Computed values

[r2SCAN+D3] hcp Mg: elastic modulus C33 = 80.8 GPa, elastic modulus C44 = 24.4 GPa, elastic modulus C66 = 21.0 GPa [measured: C33 61.7 GPa (hexagonal, single crystal, 293 K, ultrasonic), C44 16.4 GPa (experimental value quoted from the AIP Handbook), C66 16.8 GPa (hcp, single crystal)]